Rb$_2$SeCl$_6$ (Fm$\bar{3}$m) by DFT (LDA) → formation energy -1.37 eV/atom
1T-TiS$_2$ by LDA (VWN) → calculated energy band gap 0.00 eV [experimental value: optical gap 0.7 eV (C6, 298 K, Ti1+xS2, x near 0)]
ordered Si$_{0.75}$Ge$_{0.25}$C (P$\bar{4}$3m) by DFT-r2SCAN (remark: doubtful: two programs disagree under PBEsol) → directionally averaged lattice thermal conductivity at room temperature without isotope scattering 294.6 W/(m·K)
stannite-type Cu$_2$ZnSnSe$_4$ by B3PW91 → V/N 23.6 Å³ per atom [experimental value: volume 22.93 Å³/atom (diffraction)]